Calculated properties

According to MACE-MPA-0 (machine-learned potential), TaRhAuMn (I-4m2) has a Hill shear modulus of 62.62 GPa, an isotropic Young's modulus in the Voigt–Reuss–Hill (VRH) scheme of 168.2 GPa, a maximum zone-centre phonon frequency ω$_{max}$ of the modelled cell of 194.6 cm-1 and a ν (Hill average) of 0.343.
According to r2SCAN, BaAuGa3 (I4mm) has a ρ × λ parallel to the c axis of 22.23 10⁻¹⁶ Ω m².
At the PET-OMat-S (machine-learned potential) level, double perovskite Ba2CdWO6 (Fm-3m) shows a lowest optical-branch frequency at the BZ center (negative for an imaginary mode) of -83.37 cm-1.
At the r2SCAN level, RhCu$_2$In (P4/mmm) shows an electron-phonon resistivity at 300 K of 9.4 μΩ·cm.
At the optB88-vdW level, ZrSnS3Te (P3m1) (remark: without LO-TO splitting) shows a highest-frequency Γ mode without LO–TO splitting of 318 cm-1.
According to SevenNet-0 (machine-learned potential), Tl$_2$LaRbI$_6$ (R3, rhombohedral) has a compression modulus of 7 GPa.
At the r2SCAN level, Nb2B (R-3m) (on the lattice of Zr2B) shows a lowest optical-branch frequency at the BZ center (negative for an imaginary mode) of -89.22 cm-1.
At the r2SCAN level, Sr$_2$ZrSnO$_6$ (C2/m) shows an average distance from the Zr site to its 6 nearest neighbors of 2.086 Å.
According to PBEsol, SnC (tin carbide) (P3m1) (remark: without LO-TO splitting) has a highest-frequency Γ mode without LO–TO splitting of 653 cm-1.
According to HSE06, Ca1 F6 Si1 (Fm-3m) has a V/N of 15.4 Å3/atom.
At the rVV10 level, BeMgSn2As4 (I-42m) shows a Hill shear modulus of 28.11 GPa, an isotropic Young's modulus in the Voigt–Reuss–Hill (VRH) scheme of 71.61 GPa, a second-order elastic constant C$_{11}$ of 82.69 GPa, a second-order elastic constant C$_{12}$ of 39.22 GPa, a second-order elastic constant C$_{13}$ of 40.74 GPa and a second-order elastic constant C$_{33}$ of 69.84 GPa.
At the PET-OMat-S (machine-learned potential) level, AuInSe$_2$ (R$\bar{3}$m) shows a V/N of 29.1 Å3/atom.
At the r2SCAN+D3(BJ) level, Hf2TiS4Se2 (P3m1) (remark: without LO-TO splitting) shows a highest-frequency Γ mode without LO–TO splitting of 339 cm-1.
At the MACE-MPA-0 (machine-learned potential) level, BaSi2 (P4332) (+2% biaxial strain in the (111) plane) (remark: without LO-TO splitting) shows a highest-frequency Γ mode without LO–TO splitting of 298 cm-1. Experiment gives BaSi2 (orthorhombic, Pnma) a highest zone-centre phonon of 486 cm⁻¹ (film, Raman microscopy).
At the OFR2 level, TaNb$_2$Au$_6$ (R$\bar{3}$m) shows a V/N of 16.9 Å3/atom.
At the PBEsol level, SrAuIn$_2$Ge (I4mm) ([110] axis strained uniaxially by +0.5%) (remark: without LO-TO splitting) shows a highest-frequency Γ mode without LO–TO splitting of 205 cm-1.